At the HSE06+D3 level, Ga2SbP (I-42d) shows a volume of 23.3 Å³ per atom.
At the hybrid DFT (HSE06) level, Ca14CdZnO16 (P4/mmm) shows a volume of 13.5 Å³ per atom.
At the DFT (r2SCAN) level, LaCuTeS (P21/c) shows a volume of 23.8 Å³ per atom. Measurements on it find a volume of 23.46 Å³/atom (153 K, diffraction).
At the DFT (r2SCAN) level, Sc4Mg3Fe (Im-3m) shows a volume of 21.7 Å³ per atom.
According to DFT (r2SCAN), β-Lu2Si2O7 has a volume of 12.5 Å³ per atom. Experimentally, it has a volume of 12.51 Å³/atom (293 K, diffraction).
At the r²SCAN+rVV10 level, SrLa5Bi6 (C2/m) shows a volume of 36.8 Å³ per atom.
According to r²SCAN+rVV10, Ba2Pd (Pnma) has a volume of 36.5 Å³ per atom.
At the r²SCAN+U level, Li4AlCr3O8 (P2/m) shows a volume of 8.6 Å³ per atom.